According to r²SCAN, trigonal PbScIn9Hf(BO3)12(01-11) in P3, #143 has an E_surf of 1.48 J/m².
At the r²SCAN+rVV10 level, beta-MgCl2 in P-3m1 shows a volume of 22.0 A^3/atom. In experiments on it, the volume is 22.68 Å³/atom (diffraction).
According to r²SCAN, monoclinic NiScGa15Sn7O40(001) in Pm, #6 (ISPIN = 1) (remark: may be polar) has an E_surf of 1.14 J/m².
At the r²SCAN level, CsCu6O8 in P42/nmc shows a maximum magnetic moment on an individual atom of 0.43 μB, a μ_0M_s of 0.00 T and an energy by which FM order is favored over the best competing order of -23 meV per magnetic atom.
At the r²SCAN+rVV10 level, trigonal Cs3Pd6In2Sn4 in P-3m1, #164 shows a formation energy from the elements of -0.39 eV per atom.
At the r²SCAN+rVV10 level, tetragonal Ag2MgSnTe4 in I-42m, #121 shows a G-modulus of 12 GPa and an E of 33 GPa.
According to r²SCAN+rVV10, hexagonal RbHf4B2BiSe2 in P63/mmc, #194 has a magnetization M of 0.00 Bohr magnetons per atom.
According to r²SCAN+U+rVV10, monoclinic NiV2F12 in P21, #4 (remark: the magnetic order is undecided) has a magnetization M of 0.13 Bohr magnetons per atom.
At the r²SCAN level, triclinic Na12V4O15(O2) in P1, #1 shows a bulk modulus B of 47 GPa.
According to rev-vdW-DF2, Y3Ru2In in Cmcm has a formation energy from the elements of -0.36 eV per atom.
According to r²SCAN+rVV10, orthorhombic BaSrCuH4F in Ama2, #40 has a magnetization M of 0.00 Bohr magnetons per atom.
According to r²SCAN, Ca4Ga2As2S3 in R-3m has a bulk modulus B of 62 GPa.